First-principles data

Pb3HgSnS5 (R3m) / DFT-HSE06 / E_form -0.4 eV atom⁻¹
HgMg2S8Zn5 (P3m1) / DFT-HSE06 / E_form -1.0 eV atom⁻¹
L12 FeNi3 / MACE-MPA-0 (machine-learned potential) / lowest zone-center optical phonon frequency (negative if imaginary) 194.8 cm-1
diplatinum silicide (Fm-3m) / LAK / atomic volume 16 Å3/atom [experiment: Pt2Si (I4/mmm): volume = 15.49 Å³/atom (diffraction)]